Relaxed structures from a DFT study of interstitial Li in HfZrO4 (Cmmm)

They can include metastable forms and reference structures, such as a clean host or a free molecule. Learned potentials proposed many of the starting structures, and made any amorphous part.

A periodic cell (Hf12LiO48Zr12, charge -1, atomic moments summing to 1.5 μB), relaxed in r2SCAN:
73
Lattice="6.855 -6.8707 0 -6.855 -6.8707 0 0 0 -9.7154" pbc="T T T"
Hf -3.447 -10.273 -9.702
Hf -6.816 -6.876 -9.707
O -2.075 -6.864 -9.7
Hf 0.002 -6.836 -9.701
Hf -3.429 -3.447 -9.708
O -1.345 -3.424 -9.696
O -1.407 -10.319 -9.619
O 4.869 -6.844 -9.594
O 0.081 -12.394 -8.111
Zr 0.048 -10.278 -8.11
O -3.445 -8.979 -8.076
O 3.441 -8.986 -8.099
O -0.016 -8.167 -8.095
Zr -3.441 -6.873 -8.087
Zr 3.354 -6.876 -8.133
O 0.025 -5.524 -8.102
O -3.437 -4.756 -8.104
O 3.345 -4.761 -8.113
Zr 0.026 -3.407 -8.088
O 0.038 -1.303 -8.076
Hf -0.043 -13.685 -6.482
Hf -3.382 -10.341 -6.473
O -1.334 -10.326 -6.487
O 1.39 -10.268 -6.507
Hf 3.437 -10.292 -6.48
O -4.777 -6.857 -6.484
Hf -0.005 -6.862 -6.479
O -2.088 -6.846 -6.473
O 4.764 -6.83 -6.463
O -1.333 -3.435 -6.48
O 1.355 -3.425 -6.476
O 2.042 -6.885 -6.448
O -3.459 -8.981 -4.878
O 3.452 -8.989 -4.86
O -0.011 -8.163 -4.856
Zr -3.457 -6.878 -4.87
O 0.022 -5.523 -4.857
O -3.447 -4.761 -4.859
Zr 0.026 -3.403 -4.87
O 0.03 -1.302 -4.878
O 0.09 -12.391 -4.843
Zr 0.077 -10.276 -4.821
Zr 3.381 -6.88 -4.84
O 3.35 -4.762 -4.842
O -1.43 -10.311 -3.352
Hf -6.829 -6.875 -3.252
O -2.079 -6.853 -3.261
Hf -0.005 -6.819 -3.255
O 4.843 -6.833 -3.34
Hf -3.413 -3.457 -3.258
O -1.341 -3.424 -3.257
O -4.752 -6.873 -3.22
O 1.324 -3.414 -3.224
Hf 3.398 -3.408 -3.248
O 1.388 -10.137 -3.103
O 2.068 -7.003 -3.14
Li 1.722 -8.538 -1.708
O -0.005 -12.42 -1.622
Zr -0.2 -10.364 -1.645
O -3.42 -8.966 -1.619
O 3.529 -8.965 -1.619
O -0.094 -8.187 -1.63
Zr -3.381 -6.863 -1.62
Zr 3.65 -6.783 -1.589
O -0.021 -5.528 -1.618
O -3.401 -4.753 -1.62
O 3.439 -4.733 -1.615
Zr -0.039 -3.418 -1.616
O -0.003 -1.316 -1.621
O 1.36 -10.173 -0.087
O 2.053 -7.012 -0.141
O -4.743 -6.87 -0.015
O 1.33 -3.408 -0.018

A periodic cell (Hf12LiO48Zr12, charge +1), relaxed in r2SCAN with forces of up to 0.15 eV/Å left:
73
Lattice="6.855 -6.8707 0 -6.855 -6.8707 0 0 0 -9.7154" pbc="T T T"
Hf -3.46 -10.262 -9.694
O -1.373 -10.309 -9.652
Hf -6.81 -6.888 -9.693
O -2.072 -6.848 -9.691
Hf -0.002 -6.835 -9.711
Hf -3.419 -3.444 -9.712
O -1.348 -3.438 -9.692
O 4.81 -6.843 -9.639
O 0.05 -12.394 -8.112
Zr 0.051 -10.278 -8.098
O -3.431 -8.977 -8.076
O 3.423 -8.983 -8.098
O 0.009 -8.171 -8.1
Zr -3.446 -6.864 -8.086
Zr 3.371 -6.88 -8.1
O 0.048 -5.535 -8.103
O 3.378 -4.761 -8.115
O -3.461 -4.75 -8.103
Zr 0.022 -3.417 -8.088
O 0.012 -1.307 -8.077
Hf -0.031 -13.693 -6.478
O -1.317 -10.308 -6.475
O 1.366 -10.273 -6.476
O -4.785 -6.859 -6.479
Hf -0.018 -6.86 -6.479
O 2.064 -6.882 -6.475
O -2.088 -6.839 -6.477
O 4.743 -6.849 -6.476
Hf 3.456 -3.464 -6.477
Hf -3.407 -3.426 -6.479
O -1.334 -3.444 -6.477
O 1.363 -3.423 -6.479
Zr 0.051 -10.273 -4.852
O -3.432 -8.978 -4.877
O 3.428 -8.985 -4.855
O 0.006 -8.169 -4.854
Zr -3.453 -6.869 -4.87
Zr 3.373 -6.883 -4.851
O 0.048 -5.53 -4.859
O -3.463 -4.754 -4.858
Zr 0.028 -3.411 -4.87
O 0.012 -1.305 -4.876
O 0.053 -12.391 -4.843
O 3.377 -4.764 -4.839
Hf -3.458 -10.266 -3.26
O -1.371 -10.312 -3.3
Hf -6.813 -6.883 -3.261
O -2.077 -6.84 -3.266
Hf -0.015 -6.818 -3.252
O 4.808 -6.839 -3.313
O -1.343 -3.444 -3.266
O -4.758 -6.877 -3.216
Hf -3.408 -3.458 -3.249
O 1.338 -3.403 -3.217
O 1.338 -10.191 -3.132
O 2.098 -6.982 -3.115
Li 1.728 -8.506 -1.709
O -0.058 -12.435 -1.618
Zr -0.192 -10.381 -1.615
O -3.387 -8.969 -1.62
O 3.515 -8.966 -1.626
O -0.079 -8.189 -1.626
Zr -3.371 -6.861 -1.619
Zr 3.665 -6.76 -1.615
O -0.013 -5.529 -1.619
O -3.41 -4.753 -1.619
O 3.483 -4.719 -1.619
Zr -0.044 -3.42 -1.619
O -0.04 -1.311 -1.62
O 1.332 -10.204 -0.102
O 2.106 -6.975 -0.126
O -4.756 -6.878 -0.023
O 1.337 -3.401 -0.022

A periodic cell (Hf24LiO96Zr24, charge +1), relaxed in r2SCAN with forces of up to 0.19 eV/Å left:
145
Lattice="-13.71 0 0 -6.855 -6.8707 9.7154 -6.855 6.8707 9.7154" pbc="T T T"
Hf -13.678 -0.003 0.009
O -11.614 -0.003 0.002
O -2.056 -0.002 0.04
Zr -10.263 -0.005 1.625
Zr -3.45 0.005 1.638
O -15.789 0.007 3.236
Hf -13.707 0.02 3.232
O -11.625 -0.005 3.232
O -8.929 -0.011 3.24
Hf -6.852 -0.006 3.24
O -4.775 -0.001 3.245
Zr -13.706 -3.404 4.849
Zr -10.287 -0.031 4.849
O -10.286 2.088 4.828
Zr -6.861 -3.435 4.861
O -10.286 -2.126 4.854
O -3.427 -2.113 4.859
O -13.707 -1.31 4.854
O -6.856 -1.323 4.859
Zr -17.132 -0.001 4.862
O -13.689 1.339 4.866
O -6.848 1.322 4.852
O -3.437 2.111 4.856
Hf -17.141 -3.437 6.475
O -15.053 -3.445 6.471
O -12.367 -3.442 6.479
Hf -10.284 -3.433 6.468
O -8.206 -3.437 6.477
O -5.512 -3.44 6.479
O -15.787 0.001 6.477
Hf -13.708 -0.003 6.469
O -11.626 0.006 6.479
O -8.94 0.009 6.471
Hf -6.852 0.001 6.475
O -4.771 0.004 6.479
Hf -10.214 3.317 6.452
Hf -17.155 3.431 6.472
O -15.069 3.417 6.452
O -8.185 3.416 6.467
O -5.51 3.436 6.487
O -12.352 3.482 6.537
Li -11.997 5.151 7.301
O -10.321 4.773 8.044
O -13.672 5.533 8.044
O -6.868 -5.551 8.102
O -13.731 -5.538 8.114
O -17.135 -4.762 8.098
O -10.263 -4.738 8.104
Zr -13.716 -3.421 8.102
Zr -6.855 -3.431 8.098
O -17.135 -2.116 8.094
O -10.284 -2.111 8.089
O -13.708 -1.324 8.089
O -6.858 -1.32 8.094
Zr -17.138 -0.005 8.098
Zr -10.277 -0.015 8.102
O -13.73 1.303 8.104
O -6.858 1.326 8.098
O -17.125 2.115 8.102
O -10.262 2.102 8.113
Zr -13.852 3.352 8.122
Zr -6.861 3.436 8.103
O -17.13 4.754 8.096
O -6.863 5.551 8.096
O -19.219 -3.435 9.716
Hf -17.139 -3.438 9.713
O -15.058 -3.428 9.718
O -12.361 -3.428 9.713
Hf -10.282 -3.403 9.732
O -8.201 -3.427 9.72
O -18.483 0 9.715
O -15.792 -0.009 9.72
Hf -13.711 -0.032 9.732
O -11.632 -0.008 9.713
O -8.935 -0.007 9.718
Hf -6.854 0.002 9.712
O -19.235 3.438 9.717
Hf -17.171 3.438 9.724
O -12.393 3.446 9.676
Hf -10.308 3.453 9.71
O -8.22 3.459 9.709
O -15.774 6.847 9.709
Hf -13.686 6.853 9.71
O -15.083 3.436 9.755
O -13.695 -5.562 11.32
O -20.551 -5.54 11.333
O -17.13 -4.762 11.335
O -10.28 -4.751 11.331
Zr -20.562 -3.432 11.334
Zr -13.711 -3.448 11.329
O -17.138 -2.113 11.333
O -10.278 -2.104 11.345
O -20.565 -1.322 11.333
O -13.715 -1.331 11.345
Zr -17.14 -0.004 11.334
Zr -10.281 0.013 11.329
O -20.573 1.326 11.335
O -13.712 1.316 11.33
O -17.152 2.105 11.333
O -10.298 2.126 11.319
Zr -20.586 3.44 11.34
O -17.148 4.753 11.341
O -10.301 4.764 11.329
O -13.693 5.542 11.329
O -20.556 5.553 11.341
Zr -13.688 3.43 11.353
Hf -17.131 -3.425 12.939
O -12.356 -3.44 12.943
Hf -20.572 -0.01 12.939
O -11.637 0.005 12.943
O -19.224 3.441 12.947
Hf -17.141 3.415 12.948
O -21.898 -3.423 12.971
O -19.212 -3.423 12.957
O -15.049 -3.438 12.959
Hf -10.271 -3.436 12.96
O -22.653 0.003 12.959
O -18.49 -0.012 12.957
O -15.805 -0.012 12.971
Hf -13.721 0.001 12.96
O -21.919 3.447 12.956
O -15.059 3.428 12.951
O -12.364 3.436 12.961
Hf -10.286 3.441 12.955
O -20.561 1.347 14.544
Zr -20.541 -3.413 14.576
Zr -13.679 -3.437 14.559
O -17.15 -2.138 14.604
O -10.294 -2.11 14.576
O -20.553 -1.297 14.604
O -13.699 -1.326 14.575
Zr -17.162 -0.022 14.576
Zr -10.315 0.001 14.559
O -13.701 1.324 14.571
O -17.159 2.097 14.581
O -10.29 2.113 14.568
O -22.664 0.019 16.183
O -15.779 0.019 16.168
Hf -13.694 0.004 16.188
O -11.628 -0.001 16.202
Hf -20.635 0.118 16.167
O -18.496 -0.045 16.252
Zr -23.988 -0.001 17.818
Zr -16.998 0.083 17.838
O -18.455 -0.01 19.392

A periodic cell (Hf24LiO96Zr24, charge -1, atomic moments summing to 1.5 μB), relaxed in r2SCAN with forces of up to 0.10 eV/Å left:
145
Lattice="-13.71 0 0 -6.855 -6.8707 9.7154 -6.855 6.8707 9.7154" pbc="T T T"
Hf -13.67 0 0.006
O -8.931 0.001 0.021
O -1.991 0.013 0.103
Zr -10.296 -0.005 1.628
Zr -3.497 -0.009 1.571
O -15.79 0.02 3.23
Hf -13.735 0.025 3.231
O -8.938 0.006 3.24
Hf -6.857 -0.002 3.246
O -11.633 -0.001 3.25
O -4.802 -0.013 3.272
O -10.272 -2.115 4.849
O -13.717 -1.323 4.848
Zr -10.287 -0.006 4.849
Zr -3.422 -0.003 4.829
Zr -13.707 -3.429 4.851
O -17.125 -2.118 4.859
O -6.872 -1.321 4.86
O -13.663 1.327 4.879
O -6.854 1.326 4.86
O -10.302 2.105 4.858
O -3.475 2.105 4.855
Zr -13.64 3.448 4.908
O -15.142 3.425 6.383
Hf -17.143 -3.439 6.475
O -15.055 -3.44 6.472
O -12.365 -3.427 6.48
Hf -10.283 -3.413 6.468
O -8.203 -3.437 6.478
O -5.508 -3.426 6.476
O -15.786 0.001 6.479
Hf -13.709 -0.024 6.467
O -11.625 -0.011 6.483
O -8.935 0.003 6.476
Hf -6.848 0.005 6.476
O -4.776 -0.009 6.478
Hf -17.171 3.435 6.473
Hf -10.261 3.409 6.462
O -8.2 3.43 6.456
O -5.53 3.437 6.493
O -12.323 3.589 6.613
Li -11.99 5.183 8.003
O -13.725 -5.544 8.098
O -6.841 -5.543 8.096
O -17.127 -4.761 8.095
O -10.265 -4.732 8.099
Zr -13.718 -3.438 8.099
Zr -6.851 -3.434 8.104
O -17.133 -2.118 8.095
O -10.278 -2.102 8.095
O -13.714 -1.333 8.097
O -6.857 -1.317 8.098
Zr -17.141 -0.001 8.092
Zr -10.272 0.004 8.095
O -13.724 1.297 8.095
O -6.863 1.325 8.098
O -17.151 2.108 8.099
O -10.266 2.109 8.097
Zr -13.903 3.349 8.071
Zr -6.89 3.44 8.096
O -17.13 4.755 8.1
O -10.186 4.772 8.099
O -13.803 5.535 8.086
O -6.862 5.551 8.095
O -12.351 3.547 9.627
O -11.658 6.726 9.577
Hf -13.718 -6.857 9.727
O -19.215 -3.426 9.716
Hf -17.142 -3.44 9.716
O -15.056 -3.438 9.717
O -12.365 -3.423 9.71
Hf -10.281 -3.406 9.728
O -8.205 -3.435 9.716
Hf -20.557 0.004 9.718
O -18.483 -0.01 9.719
O -15.787 0.001 9.716
Hf -13.707 -0.023 9.726
O -11.626 -0.009 9.713
O -8.935 0.003 9.72
O -19.235 3.438 9.704
Hf -17.164 3.435 9.723
Hf -10.276 3.42 9.723
O -8.202 3.433 9.741
O -15.118 3.408 9.801
O -20.514 -5.54 11.339
O -13.686 -5.545 11.33
O -17.134 -4.763 11.333
O -10.327 -4.76 11.314
Zr -13.705 -3.433 11.343
O -17.117 -2.115 11.333
O -10.272 -2.109 11.346
O -20.577 -1.317 11.335
O -13.72 -1.322 11.344
Zr -10.283 0 11.34
O -20.559 1.326 11.335
O -13.68 1.327 11.319
O -17.172 2.102 11.34
O -10.304 2.112 11.332
Zr -20.547 3.443 11.34
Zr -13.659 3.448 11.292
O -10.287 4.748 11.335
O -17.166 4.754 11.348
O -13.715 5.554 11.337
Zr -20.568 -3.433 11.367
Zr -17.128 -0.003 11.353
O -20.522 5.55 11.35
O -19.187 -3.42 12.923
Hf -17.133 -3.434 12.945
O -12.356 -3.435 12.941
Hf -20.568 -0.005 12.945
O -18.496 -0.015 12.944
O -11.637 0.004 12.938
Hf -17.121 3.415 12.949
O -15.05 3.422 12.937
O -21.911 -3.455 12.964
Hf -10.255 -3.458 12.962
O -15.051 -3.444 12.954
O -22.65 0.009 12.956
O -15.799 0.01 12.977
Hf -13.728 0.016 12.96
O -21.909 3.429 12.954
O -19.211 3.433 12.968
O -12.353 3.449 12.964
Hf -10.28 3.44 12.961
Zr -13.688 -3.431 14.565
O -17.127 -2.122 14.573
O -10.324 -2.114 14.56
O -20.563 -1.309 14.574
O -13.678 -1.321 14.563
Zr -17.194 -0.018 14.62
Zr -10.307 -0.007 14.566
O -20.54 1.328 14.572
O -13.672 1.332 14.568
O -17.174 2.105 14.593
O -10.29 2.11 14.573
Zr -13.717 3.437 14.558
O -15.727 0.029 16.104
O -22.648 0.007 16.165
Hf -20.584 0.032 16.179
Hf -13.682 0.002 16.187
O -11.611 -0.001 16.207
O -18.501 -0.136 16.296
Zr -23.954 -0.005 17.814
Zr -16.928 0.091 17.842
O -25.313 -0.002 19.417

A periodic cell (Hf12LiO48Zr12, charge +1), relaxed in r2SCAN with forces of up to 0.25 eV/Å left:
73
Lattice="6.855 -6.8707 0 -6.855 -6.8707 0 0 0 -9.7154" pbc="T T T"
O 1.319 -10.29 -9.703
Hf 3.387 -10.264 -9.689
O -2.076 -6.888 -9.684
Hf 0.013 -6.894 -9.688
O 2.08 -6.87 -9.703
O -1.38 -3.401 -9.688
O -0.018 -12.43 -8.1
Zr -0.051 -10.315 -8.092
O -3.465 -8.963 -8.097
O 3.407 -8.966 -8.081
O -0.009 -8.193 -8.08
Zr -3.456 -6.853 -8.082
Zr 3.448 -6.843 -8.089
O -0.019 -5.543 -8.094
O -3.438 -4.746 -8.095
O 3.417 -4.728 -8.102
Zr -0.003 -3.436 -8.081
O 0.008 -1.325 -8.097
Hf -3.447 -10.267 -6.477
O -1.369 -10.263 -6.461
O 1.331 -10.298 -6.492
Hf 3.416 -10.302 -6.478
O -4.785 -6.875 -6.463
O -2.101 -6.881 -6.46
Hf -0.017 -6.858 -6.476
O 2.068 -6.863 -6.491
O 4.768 -6.898 -6.461
O -1.357 -3.41 -6.46
O 1.33 -3.413 -6.466
Hf -0.009 -0.019 -6.474
O -0.02 -12.382 -4.906
Zr 0.023 -10.265 -4.874
Zr 3.378 -6.902 -4.877
O -0.001 -5.529 -4.859
O -3.457 -4.762 -4.858
O 3.418 -4.78 -4.905
O -3.492 -8.998 -4.782
O 3.396 -8.988 -4.845
O 0 -8.174 -4.845
Zr -3.439 -6.873 -4.849
Zr -0.013 -3.419 -4.85
O 0.038 -1.292 -4.782
Hf -0.094 -13.573 -3.254
Hf 3.493 -3.592 -3.255
O -1.338 -10.345 -3.242
O 1.331 -10.317 -3.227
Hf 3.403 -10.317 -3.241
O -4.8 -6.837 -3.197
O -2.084 -6.844 -3.244
Hf -0.004 -6.845 -3.242
O 2.067 -6.842 -3.229
O 4.735 -6.817 -3.243
O 1.34 -3.46 -3.199
O -1.372 -3.444 -3.245
Li -5.144 -8.576 -2.736
O -3.534 -8.969 -1.704
O 0.074 -1.316 -1.705
O -0.042 -12.393 -1.577
Zr -0.009 -10.273 -1.6
O 3.41 -8.98 -1.627
O -0.012 -8.179 -1.627
Zr 3.408 -6.889 -1.602
Zr -3.342 -6.802 -1.587
O -0.04 -5.554 -1.596
O 3.44 -4.768 -1.575
O -3.418 -4.736 -1.597
Zr -0.11 -3.485 -1.589
O -1.383 -10.247 -0.008
O -4.764 -6.861 -0.015
O 4.78 -6.91 -0.008
O 1.307 -3.428 -0.014
Hf 3.383 -3.395 -0.006
Hf 0.014 -0.023 -0.001

A periodic cell (Hf12LiO48Zr12, charge +1), relaxed in HSE06:
73
Lattice="6.855 -6.8707 0 -6.855 -6.8707 0 0 0 -9.7154" pbc="T T T"
O -1.363 -10.293 -9.68
O 4.786 -6.882 -9.681
Hf 3.39 -3.397 -9.692
Hf 0.033 -0.036 -9.692
O 0.009 -12.409 -8.105
Zr 0.02 -10.308 -8.086
O -3.434 -8.971 -8.081
O 3.406 -8.97 -8.104
O 0.017 -8.204 -8.104
Zr -3.409 -6.858 -8.096
Zr 3.405 -6.866 -8.086
O 0.004 -5.552 -8.112
O -3.437 -4.752 -8.113
O 3.415 -4.765 -8.104
Zr -0.023 -3.445 -8.096
O 0.002 -1.332 -8.081
Hf -0.014 -13.719 -6.481
O -1.323 -10.301 -6.463
O 1.337 -10.287 -6.472
Hf 3.432 -10.288 -6.489
O -4.768 -6.869 -6.495
O -2.095 -6.88 -6.472
Hf -0.008 -6.886 -6.49
O 2.087 -6.887 -6.472
O 4.747 -6.873 -6.463
Hf 3.437 -3.455 -6.48
O -1.336 -3.425 -6.472
O 1.336 -3.434 -6.495
O 0.03 -12.393 -4.852
Zr 0.015 -10.282 -4.85
O -3.443 -8.987 -4.859
Zr -3.468 -6.902 -4.882
O 0.013 -5.515 -4.895
O -3.445 -4.788 -4.895
O 3.393 -4.781 -4.853
Zr 0.036 -3.402 -4.882
O 0.011 -1.317 -4.859
O 3.412 -8.999 -4.824
O 0.012 -8.175 -4.824
Zr 3.407 -6.892 -4.849
O -1.35 -10.326 -3.261
Hf -6.84 -6.866 -3.252
O -2.114 -6.831 -3.256
O 4.774 -6.848 -3.26
Hf -0.073 -6.745 -3.269
Hf -3.36 -3.559 -3.268
O -1.318 -3.471 -3.256
Hf 3.407 -3.438 -3.252
O 1.344 -10.264 -3.179
O -4.761 -6.864 -3.23
O 2.08 -6.91 -3.179
O 1.329 -3.439 -3.23
Li 1.71 -8.591 -2.428
O 3.385 -8.965 -1.68
O 0.038 -8.209 -1.68
O -0.038 -12.429 -1.607
Zr -0.138 -10.383 -1.591
O -3.417 -8.977 -1.629
Zr -3.42 -6.886 -1.611
Zr 3.559 -6.792 -1.591
O -0.027 -5.527 -1.601
O -3.405 -4.777 -1.601
O 3.462 -4.746 -1.608
Zr -0.014 -3.418 -1.611
O -0.014 -1.326 -1.629
O 1.305 -10.292 -0.038
Hf 3.4 -10.287 -0.013
O -4.749 -6.882 -0.004
O -2.078 -6.902 -0.005
Hf 0.023 -6.887 -0.013
O 2.119 -6.881 -0.038
O -1.354 -3.401 -0.005
O 1.318 -3.423 -0.004

A periodic cell (Hf12LiO48Zr12, charge -1, net moment 2 μB), relaxed in HSE06 with forces of up to 0.18 eV/Å left:
73
Lattice="6.855 -6.8707 0 -6.855 -6.8707 0 0 0 -9.7154" pbc="T T T"
Hf -3.436 -10.264 -9.698
Hf -6.805 -6.879 -9.708
O -2.096 -6.867 -9.705
Hf -0.013 -6.84 -9.7
Hf -3.431 -3.449 -9.708
O -1.331 -3.428 -9.698
O -1.387 -10.325 -9.637
O 4.891 -6.858 -9.592
Zr 3.37 -6.868 -8.159
O 0.082 -12.388 -8.109
Zr 0.033 -10.282 -8.106
O -3.442 -8.966 -8.07
O 3.445 -8.979 -8.105
O -0.027 -8.179 -8.092
Zr -3.438 -6.871 -8.083
O 0.018 -5.522 -8.098
O -3.432 -4.764 -8.103
O 3.352 -4.76 -8.114
Zr 0.023 -3.41 -8.087
O 0.046 -1.317 -8.073
Hf -0.044 -13.688 -6.483
Hf -3.38 -10.338 -6.471
O -1.326 -10.331 -6.493
O 1.369 -10.27 -6.508
Hf 3.426 -10.287 -6.486
O -2.098 -6.851 -6.473
Hf 0.006 -6.868 -6.474
O -4.762 -6.85 -6.481
O 4.754 -6.826 -6.457
O -1.324 -3.431 -6.482
O 1.341 -3.433 -6.479
O 2.064 -6.885 -6.447
O -3.468 -8.968 -4.881
O 3.464 -8.978 -4.864
Zr -3.453 -6.876 -4.871
O 0.016 -5.515 -4.86
O -3.438 -4.765 -4.863
Zr 0.024 -3.406 -4.876
O 0.024 -1.315 -4.882
O 0.084 -12.393 -4.841
Zr 0.061 -10.284 -4.791
O -0.015 -8.17 -4.85
Zr 3.394 -6.877 -4.843
O 3.346 -4.769 -4.841
O -1.456 -10.293 -3.349
Hf -6.84 -6.883 -3.255
O -2.094 -6.849 -3.26
Hf -0.006 -6.816 -3.255
O 4.822 -6.826 -3.324
Hf -3.395 -3.454 -3.261
O -1.319 -3.421 -3.254
O 2.076 -6.996 -3.166
O -4.743 -6.87 -3.228
O 1.303 -3.417 -3.228
Hf 3.385 -3.405 -3.245
O 1.417 -10.116 -3.119
Zr -0.16 -10.372 -1.682
Li 1.724 -8.541 -1.716
O 0.02 -12.423 -1.629
O -3.429 -8.952 -1.618
O 3.523 -8.96 -1.613
O -0.085 -8.191 -1.638
Zr -3.39 -6.86 -1.624
Zr 3.613 -6.775 -1.553
O -0.024 -5.52 -1.615
O -3.397 -4.762 -1.624
O 3.416 -4.728 -1.608
Zr -0.031 -3.422 -1.613
O 0.007 -1.329 -1.622
O 1.351 -10.182 -0.058
O 2.029 -7.027 -0.122
O -4.723 -6.865 -0.011
O 1.322 -3.411 -0.011

A periodic cell (Hf12LiO48Zr12, net moment 1 μB), relaxed in HSE06:
73
Lattice="6.855 -6.8707 0 -6.855 -6.8707 0 0 0 -9.7154" pbc="T T T"
O -1.364 -10.303 -9.676
O 2.07 -6.879 -9.704
Hf 3.388 -3.405 -9.695
Hf 0.015 -0.032 -9.701
O 4.84 -6.868 -9.603
O 0.042 -12.4 -8.1
Zr 0.022 -10.307 -8.084
O -3.434 -8.974 -8.08
O 3.408 -8.983 -8.108
O -0.013 -8.208 -8.103
Zr -3.413 -6.859 -8.094
Zr 3.403 -6.869 -8.116
O -0.024 -5.54 -8.111
O -3.437 -4.752 -8.112
O 3.407 -4.754 -8.105
Zr -0.021 -3.439 -8.096
O 0.029 -1.334 -8.078
O -1.323 -10.317 -6.464
O 1.338 -10.274 -6.472
Hf 3.432 -10.281 -6.489
O -4.764 -6.867 -6.495
O -2.098 -6.874 -6.474
Hf 0.011 -6.883 -6.495
O 2.071 -6.886 -6.475
O 4.76 -6.867 -6.462
Hf 6.819 -6.842 -6.478
Hf 3.44 -3.461 -6.48
O -1.336 -3.411 -6.474
O 1.336 -3.446 -6.495
O 0.057 -12.384 -4.851
O -3.444 -8.987 -4.863
Zr -3.468 -6.899 -4.885
O -0.009 -5.509 -4.898
O -3.446 -4.784 -4.893
Zr 0.036 -3.397 -4.882
O 0.052 -1.322 -4.868
Zr 0.022 -10.279 -4.849
O 3.414 -9.011 -4.833
O -0.028 -8.182 -4.842
Zr 3.398 -6.886 -4.82
O 3.387 -4.769 -4.846
O -1.352 -10.33 -3.264
O 4.839 -6.889 -3.348
O -2.118 -6.844 -3.255
Hf -0.069 -6.753 -3.279
Hf -3.366 -3.544 -3.271
O -1.319 -3.457 -3.258
O 1.342 -10.235 -3.175
O 2.021 -6.954 -3.232
Hf -6.849 -6.865 -3.244
O -4.75 -6.868 -3.234
O 1.328 -3.445 -3.231
Hf 3.405 -3.435 -3.248
Li 1.707 -8.57 -2.346
O 3.398 -8.981 -1.673
O 0.011 -8.213 -1.669
O 0.006 -12.414 -1.611
Zr -0.145 -10.381 -1.592
O -3.417 -8.975 -1.626
Zr -3.424 -6.884 -1.613
Zr 3.562 -6.804 -1.608
O -0.035 -5.525 -1.61
O -3.405 -4.776 -1.607
O 3.458 -4.731 -1.61
Zr -0.017 -3.421 -1.614
O 0.018 -1.337 -1.626
O 1.304 -10.279 -0.041
Hf 3.399 -10.293 -0.014
O -4.743 -6.877 -0.002
O -2.087 -6.895 -0.006
Hf 0.023 -6.882 -0.011
O -1.353 -3.399 -0.006
O 1.316 -3.431 -0.004

A periodic cell (Hf12LiO48Zr12, net moment 1 μB), relaxed in HSE06:
73
Lattice="6.855 -6.8707 0 -6.855 -6.8707 0 0 0 -9.7154" pbc="T T T"
Hf -3.46 -10.265 -9.696
O -1.358 -10.317 -9.664
Hf -6.815 -6.883 -9.707
O -2.093 -6.86 -9.705
Hf -0.006 -6.836 -9.702
Hf -3.422 -3.446 -9.711
O -1.336 -3.421 -9.701
O 4.87 -6.877 -9.579
O 0.077 -12.377 -8.109
Zr 0.042 -10.278 -8.097
O -3.423 -8.973 -8.074
O 3.416 -8.987 -8.103
O -0.021 -8.185 -8.093
Zr -3.438 -6.868 -8.082
Zr 3.365 -6.875 -8.148
O 0.015 -5.516 -8.1
O -3.453 -4.757 -8.101
O 3.371 -4.759 -8.118
Zr 0.015 -3.407 -8.088
O 0.045 -1.316 -8.074
Hf -0.048 -13.692 -6.482
O -1.31 -10.322 -6.474
O 1.349 -10.26 -6.475
Hf 3.443 -10.287 -6.481
O -4.764 -6.859 -6.479
Hf 0.004 -6.857 -6.48
O 2.063 -6.879 -6.454
O -2.098 -6.839 -6.474
O 4.748 -6.841 -6.463
Hf 3.451 -3.47 -6.476
O -1.326 -3.425 -6.477
O 1.345 -3.43 -6.478
Zr 0.041 -10.271 -4.852
O -3.427 -8.977 -4.875
O 3.432 -8.99 -4.855
O -0.026 -8.178 -4.858
Zr -3.452 -6.872 -4.872
O 0.017 -5.512 -4.861
O -3.459 -4.759 -4.859
Zr 0.023 -3.402 -4.871
O 0.034 -1.312 -4.877
O 0.075 -12.374 -4.846
Zr 3.389 -6.884 -4.837
O 3.375 -4.763 -4.839
O -1.355 -10.321 -3.287
Hf -6.838 -6.874 -3.252
O -2.094 -6.845 -3.256
Hf -0.012 -6.812 -3.257
O 4.831 -6.846 -3.342
Hf -3.405 -3.459 -3.251
O -1.33 -3.428 -3.256
Hf 3.398 -3.408 -3.256
O 2.071 -6.986 -3.165
O -4.742 -6.876 -3.229
O 1.327 -3.417 -3.226
O 1.332 -10.174 -3.144
Li 1.724 -8.495 -1.749
O 0.006 -12.405 -1.621
Zr -0.172 -10.375 -1.614
O -3.397 -8.965 -1.623
O 3.487 -8.967 -1.624
O -0.069 -8.2 -1.632
Zr -3.393 -6.865 -1.621
Zr 3.635 -6.772 -1.575
O -0.023 -5.517 -1.617
O -3.411 -4.762 -1.62
O 3.477 -4.72 -1.613
Zr -0.03 -3.418 -1.619
O 0.005 -1.328 -1.624
O 1.322 -10.199 -0.088
O 2.05 -7.001 -0.111
O -4.729 -6.878 -0.009
O 1.325 -3.412 -0.014
